First-principles data

Q: What does MACE-MPA-0 (machine-learned potential) give for sulvanite-type Cu3NbTe4 (P-43m)?
A: The volume is 28 Å³ per atom.

Q: What does r²SCAN+D3(BJ) give for Al6Te7Se (Pm)?
A: The volume is 27 Å³ per atom.

Task: estimate the HSE06+D3(BJ) result for WNbS<sub>2</sub>Se<sub>2</sub> (P-3m1).
Answer: volume 18 Å³ per atom

Q: What does r2SCAN give for Cd<sub>5</sub>S<sub>4</sub>Se (R3m) (biaxially strained by +0.5% in the (0001) plane)?
A: The volume is 26 Å³ per atom.

Q: What does r2SCAN give for AgMg<sub>2</sub>CaSi (I4mm)?
A: The volume is 22 Å³ per atom.

Task: estimate the rev-vdW-DF2 result for Hf4ZrSSe9 (Cm).
Answer: volume 25 Å³ per atom

Task: estimate the r²SCAN+D4 result for tetragonal CHN.
Answer: volume 13 Å³ per atom

Q: What does HSE06 give for Zn<sub>2</sub>Ni<sub>2</sub>PtIrTi<sub>2</sub> (P-4m2)?
A: The volume is 14 Å³ per atom.

Q: What does PET-OMAD-S (machine-learned potential) give for Au<sub>2</sub>Nb (P6/mmm)?
A: The volume is 17 Å³ per atom.
When it is measured, the volume is 16.69 Å³/atom (diffraction).

Task: estimate the r2SCAN result for Fe<sub>2</sub>Y (Fd-3m) (remark: doubtful).
Answer: volume 17 Å³ per atom

Task: estimate the PET-OMat-S (machine-learned potential) result for Ba2IrPtIn4 (Amm2) (+1% uniaxial strain along [010]).
Answer: volume 28 Å³ per atom

Task: estimate the EAM (force field) result for Co<sub>2</sub>NiTi (P4/mmm) (external pressure of 7.5 GPa).
Answer: volume 12 Å³ per atom

Q: What does r²SCAN-L give for A15 Ti3Ir (Pm-3n) (+2.25% uniaxial strain along [110])?
A: The volume is 16 Å³ per atom.
As measured, unstrained Ti3Ir (Pm-3n) has a volume of 15.64 Å³/atom (diffraction).

Task: estimate the BLYP result for Heusler Co<sub>2</sub>MnGe (biaxially strained by -0.8% in the (001) plane).
Answer: volume 12 Å³ per atom

Task: estimate the MACE-MPA-0 (machine-learned potential) result for Ti<sub>2</sub>N<sub>2</sub>O (P-3m1).
Answer: volume 10 Å³ per atom

Task: estimate the r2SCAN result for NbSrNO<sub>2</sub> (Ima2).
Answer: volume 13 Å³ per atom

Q: What does PET-MAD-S 1.6 (machine-learned potential) give for NiSi<sub>2</sub>P<sub>3</sub> (Imm2) (under uniaxial strain of +1.5% in the [001] direction)?
A: The volume is 17 Å³ per atom.

Q: What does LDA give for LaMg<sub>2</sub>Ca (Fm-3m)?
A: The volume is 29 Å³ per atom.

Q: What does WC give for α-silver gallium oxide (under uniaxial strain of -0.8% in the [0001] direction)?
A: The volume is 12 Å³ per atom.
In the lab, unstrained AgGaO2 (Pna21) shows a volume of 13.59 Å³/atom (293 K, diffraction).

Task: estimate the LAK result for IrIn2 (Fm-3m).
Answer: volume 22 Å³ per atom

Task: estimate the PET-OMAD-S (machine-learned potential) result for As<sub>2</sub>O<sub>3</sub> (arsenic trioxide) (P6<sub>3</sub>mc).
Answer: volume 12 Å³ per atom
Measurements on As2O3 (P21/c) find a volume of 16.25 Å³/atom (100 K, diffraction).

Task: estimate the PBEsol result for Al<sub>2</sub>AgCo (Fm-3m) (external pressure of 10 GPa).
Answer: volume 13 Å³ per atom

Task: estimate the PBEsol result for Sb (Im-3m).
Answer: volume 26 Å³ per atom
Experiment gives Sb (R-3m) a volume of 29.96 Å³/atom (4 K, diffraction).

Q: What does PBEsol give for MnCo2Al5 (I4/mmm)?
A: The volume is 13 Å³ per atom.